First-principles data

Crystal; Symmetry; Method; Remark; Formation energy per atom [eV/atom]; expt.
reidite (ZrSiO4); -; DFT (PBEsol); -; -3.17; ZrSiO4 (I41/amd): formation enthalpy = -2024 kJ/mol (298 K, NIST-JANAF thermochemical tables)
CaF2-type PtAl2; -; PBEsol+SOC; doubtful: it includes the strain energy of another functional's geometry; -0.86; formation enthalpy = -252 kJ/mol, or -0.8706 eV/atom (quoted from the de Boer and Pretorius compilations)
CaH2O2; P-3m1; r2SCAN+D3(BJ); doubtful: it includes the strain energy of another functional's geometry; -2.04; formation enthalpy = -235.8 kcal/mol (portlandite, 298 K)
Y2BiO2; I4/mmm; DFT (r2SCAN); -; -2.96; -
GaAlN2; P3m1; DFT (PBEsol); -; -1.07; -
CaMg9Fe2; P6/mmm; DFT (r2SCAN); doubtful: it includes the strain energy of another functional's geometry; 0.16; -
Hf4Sn2SiGeO16; Pmmm; SevenNet-0+D3(BJ) (machine-learned potential); -; -2.77; -
HfTiN; Pmn21; PET-OMAD-S (machine-learned potential); -; -1.41; -
HgSnSe3; P3m1; PET-OMat-S (machine-learned potential); doubtful: it includes the strain energy of another functional's geometry; -0.14; -
Mg6Zn5In; Imm2; PET-MAD-S 1.6 (machine-learned potential); -; -0.04; -
MoSi2-type FeAl2; I4/mmm; DFT (PBE); -; -0.37; FeAl2 (P-1): formation enthalpy = -81.59 kJ/mol (298 K)
Ba3SrIn4O10; P1; DFT (PBE); -; -2.06; -